DFT results

| crystal | symmetry | case | functional | remark | cell volume per atom [Å^3/atom] | lab value |
|---|---|---|---|---|---|---|
| hexagonal FeSe | P63/mmc | - | PET-OMat-S (machine-learned potential) | - | 17 | volume 17.02 Å³/atom (diffraction) |
| NaLiTe2 | P63/mmc, hexagonal | - | MACE-MPA-0 (machine-learned potential) | - | 30 | - |
| Pb3SnRu2O9 | P4/mmm, tetragonal | (001) in-plane biaxial strain of +4.5% | DFT-PBEsol | - | 13 | - |
| TaNbN2 | Amm2, orthorhombic | -0.5% axial strain in the [100] direction | DFT-r2SCAN | - | 11 | - |
| hexagonal LaCl3 | P63/m, hexagonal | - | DFT-PBEsol | - | 26 | - |
| TiNb2N3 | C2/m, monoclinic | Immm ordered phase | PET-MAD-S 1.6 (machine-learned potential) | - | 10 | - |
| HfVN2 | P4/mmm, tetragonal | AFM, alternating (001) planes | DFT-PBEsol | - | 10 | - |
| Pb3S2Se | P-3m1, trigonal | (0001) in-plane biaxial strain of -0.8% | PET-MAD-S 1.6 (machine-learned potential) | - | 27 | - |
| CoAuSi2 | Pmn21, orthorhombic | - | DFT-PBE | - | 14 | - |
| WMo6C7 | Cm, monoclinic | (100) in-plane biaxial strain of +2% | DFT-PBE | - | 11 | - |
| MgSiN2 | R3m, rhombohedral | (0001) in-plane biaxial strain of -3% | PET-OMat-S+D3(BJ) (machine-learned potential) | - | 10 | - |
| Zr2Rh | I4/mcm | - | DFT-r2SCAN | - | 20 | - |
| Sb2Te3 | R-3m, rhombohedral | 6 GPa | CHGNet 0.3.0+D3(BJ) (machine-learned potential) | doubtful: it relaxed to a cell whose proportions differ from the given one's by over 8% | 28 | Sb2Te3 (R-3m) at ambient pressure: volume 31.97 Å³/atom (302 K, diffraction) |
| AlCu | P-6m2, hexagonal | +2% axial strain in the [1-100] direction | DFT-PBEsol | - | 13 | unstrained AlCu (C2/m): volume 14.03 Å³/atom (diffraction) |
| Ge3Sn | Fm-3m, cubic | - | PET-OMat-S (machine-learned potential) | - | 22 | - |
| Mg2VIr5C2 | P4/mbm | - | DFT-PBE | - | 13 | - |
| Ni3Cu3Sn2 | R-3m, rhombohedral | 7.5 GPa | DFT-PBEsol | - | 13 | - |
| Ag2Cl3 | R-3c, rhombohedral | - | DFT-r2SCAN | - | 23 | - |
| C14 TaMn2 | - | - | DFT-PBEsol | - | 13 | volume 13.26 Å³/atom (diffraction) |
| W3MoSe7Te | Cm, monoclinic | - | GFN1-xTB (tight binding) | - | 19 | - |
| TiTaAl6 | P4/mmm, tetragonal | (001) in-plane biaxial strain of -1% | EAM (force field) | - | 17 | - |
| TiVSi2 | Pmmm, orthorhombic | - | DFT-r2SCAN | - | 14 | - |
| wurtzite CdSe | P63mc | +0.8% biaxial strain in the (0001) plane | PW91 | - | 30 | unstrained CdSe (P63mc): volume 28.05 Å³/atom (diffraction) |
| Lu2GaScO6 | P4/mmm, tetragonal | 10 GPa | DFT (LDA) | - | 11 | - |